Crystal & Symmetry & System & observed & Method & Remark & Result \\
\hline
tetragonal LiYF$_{4}$ & I4$_{1}$/a & - & - & r²SCAN+rVV10 & - & hole self-trapping energy 1.80 eV; STH level depth 4.22 eV; self-trapped hole (STH) migration energy 0.00 eV \\
triclinic PbTi$_{2}$SnO$_{6}$ & P1 & - & - & r²SCAN+rVV10 & - & formation enthalpy -2.58 eV per atom \\
rhombohedral HfNH & R$\bar{3}$m & (0001) face & - & r²SCAN+rVV10 & - & ionisation energy 5.24 eV \\
4H-SiC, doped with 10^16.7 cm⁻³ Ga, grown at 1550 °C with anion share 1 and 10^−1 bar of hydrogen & - & - & - & VASP (PBEsol) & hydrogen from H2 or its compound with the anion, whichever gives it the lower chemical potential; in holes, at the solubility limit & log10 doping limit (cm⁻³) 18.17 \\
Cd-based ZIF with Cl at ring position 2 and H at ring positions 4 and 5 & - & - & - & our DFT code (rVV10) & - & elastic modulus under isotropic strain 4.42 GPa; relative static permittivity ε$_{r}$(0) 2.10; theoretical density 1.05 g/cm^3 \\
SrOsSi & P4/nmm & (001) surface & - & DFT (PBE) & - & electron work function 2.50 eV \\
monoclinic Li$_{3}$ZnGaS$_{4}$ & Pc & - & - & DFT (r2SCAN) & - & theoretical density 2.89 g/cm^3; E$_{hull}$ (compound itself excluded from the hull) 44 meV/atom; E$_{coh}$ 3.53 eV per atom \\
orthorhombic AcIr$_{2}$B$_{2}$ & Fddd & - & - & DFT (PBE) & - & calculated band gap 0.00 eV \\
tetragonal Ti$_{4}$MoSiSb$_{2}$ & I4/mcm & (101) face & - & DFT (r2SCAN) & - & electron work function 3.91 eV \\
VOs (B$_{2}$) evaluated at 1 on the Os-richness scale & - & - & - & DFT (PBE) & - & avg. workfunction 4.40 eV \\
ThIr2 & Fd-3m & - & - & DFT (r2SCAN) & - & theoretical density 18.11 g/cm^3; E$_{hull}$ (compound itself excluded from the hull) 7 meV/atom; E$_{coh}$ 7.57 eV per atom; N(E$_{F}$) 1.05 per eV per atom \\
tetragonal SrAl$_{2}$SiC$_{3}$ & P4$_{2}$/mmc & - & - & DFT (r2SCAN) & - & calculated direct band gap 1.52 eV \\
hexagonal LiBC & P6$_{3}$/mmc & - & - & r²SCAN+rVV10 & - & theoretical density 2.18 g/cm^3; E$_{hull}$ (compound itself excluded from the hull) -88 meV/atom; E$_{coh}$ 5.66 eV per atom \\
CCH|Ge4|Cl with 10×10¹² electrons per cm² & - & - & - & our DFT code (LDA, charged gate) & - & ΔE$_{g}$ (Stark) -49 meV; gate voltage V$_{g}$ 2.33 V \\
Si: the Si(001) surface with 1 C, 2 O and 3 H added, structure dee4b5 & - & - & - & our DFT code (PBEsol) & - & energy referenced to the starting point 0.05 eV \\
RbAlMo2O8 & P-3 & - & - & DFT (r2SCAN) & - & calculated direct band gap 4.52 eV \\
ferroelectric NaNO$_{2}$ & - & - & volume = 13.92 Å³/atom (diffraction) & DFT (r2SCAN) & - & cell volume per atom 13.0 Å3/atom \\
trigonal RhTeI & P$\bar{3}$m1 & - & - & vdW-DF-cx & - & formation enthalpy -0.32 eV per atom \\
silicon–germanium containing 35% germanium and 10^16.7 aluminum atoms/cm³, annealed at 300 °C following growth at 600 °C in a hydrogen ambient of 10^−1 bar & - & - & - & VASP (PBEsol with hybrid band edges) & in holes, at the solubility limit & log10 doping limit (cm⁻³) 18.70 \\
hexagonal YAuSi & P6$_{3}$/mmc & (11$\bar{2}$3) face & - & DFT (r2SCAN) & - & surface formation energy 1.42 J m⁻² \\
orthorhombic BiB$_{3}$O$_{6}$ & - & - & - & DFT (r2SCAN) & - & hole self-trapping energy 0.55 eV; STH level depth 2.04 eV \\
rhodium with successive overlayers of Co$_{1}$, Re$_{1}$ and Zn$_{1}$ (strain +1.5%) & - & - & - & DFT (PBEsol) & - & E$_{strain}$ (magnet + cap) 0.700 J m⁻² \\
cubic ThAu$_{4}$Pb & F$\bar{4}$3m & (311) face & - & DFT (r2SCAN) & - & surface formation energy 0.78 J m⁻² \\
Al$_8$Cu$_4$Sm & I4/mmm, #139 & $\mathrm{H_{i}}$ & - & DFT (r2SCAN) & 4f moments left out & binding energy for single-H insertion -0.71 eV; volume change on inserting one H atom 2.3 Å³; change in total cell magnetisation on addition of one hydrogen atom 0.00 Bohr magnetons \\
SiO2: α-quartz with 3 Ge and 1 O added, and 3 Si removed, in charge state −2, structure 3a4723 & - & - & - & our DFT code (PBEsol) & - & energy referenced to the starting point -1.18 eV \\
tetragonal TaSiSb & P4/nmm & - & - & DFT (r2SCAN) & - & formation enthalpy -0.32 eV per atom \\
Os(0001) (ε = +1.8%, T = 280 °C, p = 10000 Pa) & - & - & - & RPBE & - & min. ΔE$_{ex}$ with the 2nd layer 0.00 eV; E$_{a}$(O + H) 1.67 eV; E$_{a}$(OH + H) 0.85 eV \\
hurlbutite (CaBe$_{2}$(PO$_{4}$)$_{2}$) & - & - & - & a calculation of Ce³⁺'s light (PBEsol ΔSCF and a learned potential's force constants) & - & Ce³⁺ emission bandwidth at room temperature (each of the two bands) 177 meV \\
cubic Ni$_{2}$ZnGe & Fm$\bar{3}$m & - & - & DFT (PBE) & - & formation enthalpy -0.23 eV per atom \\
ZnAl2Ir2O7 & R3m & (11-23) surface & - & DFT (r2SCAN) & may be polar & surface formation energy 2.01 J m⁻² \\
CaCu5-type SrCu$_{5}$ & - & (10$\bar{1}$0) face & - & DFT (r2SCAN) & - & surface formation energy 1.08 J m⁻² \\
umangite (Cu$_{3}$Se$_{2}$) & - & - & volume = 17.56 Å³/atom (diffraction) & DFT (r2SCAN) & - & cell volume per atom 17.3 Å3/atom \\